## triclinic C18H10Cl2O2S2 (#2), at 2 GPa
LDA results
remark: doubtful
hole mass (harmonic mean over directions): 3.799 m_e

## hexagonal Al2AgAuO4 (#187)
r2SCAN results
hole mass (harmonic mean over directions): 0.483 m_e

## Rb2KNF6 (Fm-3m)
PBEsol results
hole mass (harmonic mean over directions): 1.981 m_e
shear modulus (Hill average): 17.53 GPa
Young's modulus (Hill average): 46.08 GPa
elastic constant C11: 87.15 GPa
elastic constant C12: 18.52 GPa

## orthorhombic MgZnPI (#25)
PBEsol results
remark: doubtful
hole mass (harmonic mean over directions): 0.638 m_e

## rhombohedral CuVF6 (#148)
TM results
remark: doubtful
hole mass (harmonic mean over directions): 1.175 m_e

## Bi2O2Se (Immm), on the lattice of Bi2O2S
PBEsol results
remark: doubtful
hole mass (harmonic mean over directions): 0.548 m_e
experiment: unstrained Bi2O2Se (I4/mmm): hole mass 2.41 m_e (single crystal, longitudinal, ARPES)

## tetragonal Sr3Ga2O6 (#139)
vdW-DF results
hole mass (harmonic mean over directions): 1.201 m_e

## ScGeBiTe4, free-standing 2D crystal, +0.75% biaxial strain in its plane
vdW-DF2 results
hole mass (harmonic mean over directions): 0.660 m_e
energy relative to the unstrained cell: 0.669 meV/atom
mean in-plane stress, positive in tension: 0.671 N/m

## tetragonal SnZnSe2 (#122)
r2SCAN results
remark: doubtful: it relaxed to a cell whose proportions differ from the given one's by over 8%
hole mass (harmonic mean over directions): 0.753 m_e

## orthorhombic NaBiSn2O6 (#35)
mBJ results
remark: doubtful
hole mass (harmonic mean over directions): 2.181 m_e

## rhombohedral Na2InBiI6 (#146), +0.5% biaxial strain in the (0001) plane
mBEEF results
hole mass (harmonic mean over directions): 0.466 m_e

## RbKCu2C4 (P-4m2), at 2 GPa
PBEsol results
hole mass (harmonic mean over directions): 4.003 m_e

## monoclinic Be2Si2PAs3 (#5)
PBEsol results
hole mass (harmonic mean over directions): 0.254 m_e
median energy of the optical transitions: 4.395 eV

## triclinic C6H8B2Se4 (#2)
rVV10 results
remark: doubtful
hole mass (harmonic mean over directions): 1.964 m_e

## triclinic C2H6N10O2 (#2), -2% biaxial strain in the (001) plane
optB86b-vdW results
remark: doubtful
hole mass (harmonic mean over directions): 4.817 m_e

## orthorhombic CsKZnPb (#40)
TASK results
remark: doubtful
hole mass (harmonic mean over directions): 2.189 m_e

## triclinic C8H6I4 (#2), at 6 GPa
TASK results
hole mass (harmonic mean over directions): 0.769 m_e

## Rb3PoF (Pm-3m)
mBEEF results
hole mass (harmonic mean over directions): 0.706 m_e

## triclinic Zn2HgSe3 (#1), on the lattice of Zn2HgS3
PBEsol results
hole mass (harmonic mean over directions): 0.391 m_e

## tetragonal ZrO2 (#137)
WC results
remark: doubtful
hole mass (harmonic mean over directions): 1.566 m_e

## orthorhombic CBr2Te4 (#33)
rVV10 results
hole mass (harmonic mean over directions): 0.871 m_e

## monoclinic C12H28NiP2Se4 (#14)
HSE06 results
remark: doubtful
hole mass (harmonic mean over directions): 4.790 m_e

## rhombohedral Ni2VTaO6 (#146)
r2SCAN results
hole mass (harmonic mean over directions): 2.900 m_e
largest spin moment on one atom: 1.636 μB

## tetragonal MgPb2ZnTe4 (#82)
r2SCAN results
hole mass (harmonic mean over directions): 0.606 m_e